Cs4Hf3Se14 (C2/c): theory against experiment

### Volume
| source | value | notes |
|---|---|---|
| r2SCAN+rVV10 | 31.69 Å³/atom | calculated |
| lab | 31.74 Å³/atom | 153 K, diffraction |